Within PET-OMat-S (machine-learned potential), B1 InAs (-2% (001) biaxial strain) is found to have an average volume per atom of 23.1 Å3/atom. In the lab, unstrained InAs (F-43m) shows a volume of 27.79 Å³/atom (diffraction). Within optB88-vdW, BaCu4P2 [R-3m, #166] is found to have an average volume per atom of 17.0 Å3/atom. NbAl2 [Pmmn, #59] was studied in r²SCAN+rVV10, where its average volume per atom equals 16.9 Å3/atom. Within r²SCAN, Ti2CAs [R3m, #160] is found to have an average volume per atom of 13.3 Å3/atom. Within GGA-PBEsol, Hf4MoPd [P4/mmm, #123] is found to have an average volume per atom of 18.7 Å3/atom. Within SCAN, TiFe2Pb [Fm-3m] is found to have an average volume per atom of 14.0 Å3/atom. Within GGA-PBEsol, HfZrTiMnAl3 [P3m1] is found to have an average volume per atom of 16.5 Å3/atom. Within MACE-MPA-0+D3(BJ) (machine-learned potential), chalcopyrite CuAlTe2 (-1.5% (100) biaxial strain) is found to have an average volume per atom of 26.8 Å3/atom. Within GGA-PBEsol, CuAgB2S2Se2 [C2, #5] (-0.8% (010) biaxial strain) is found to have an average volume per atom of 16.0 Å3/atom. tetragonal InTe [I4/mcm, #140] was studied in MS0, where its average volume per atom equals 32.4 Å3/atom. When InTe (Fm-3m) is measured, the volume is 29.22 Å³/atom (diffraction). Within MACE-MPA-0 (machine-learned potential), Zr3ScAg4 [I4mm] is found to have an average volume per atom of 20.1 Å3/atom. MgIn2GeN4 [I-42m, #121] was studied in AM05, where its average volume per atom equals 13.8 Å3/atom. ZrMn2O6 [P-31m] (at 10 GPa) was studied in r²SCAN (remark: not the ground state), where its average volume per atom equals 9.9 Å3/atom. Within PET-MAD-S 1.6 (machine-learned potential), CaPdAuZn [R3m] is found to have an average volume per atom of 20.4 Å3/atom. Si5C3Ge2 [I-4m2, #119] was studied in HSE, where its average volume per atom equals 13.9 Å3/atom. Within HSE, SrCaAuP [F-43m] is found to have an average volume per atom of 24.9 Å3/atom.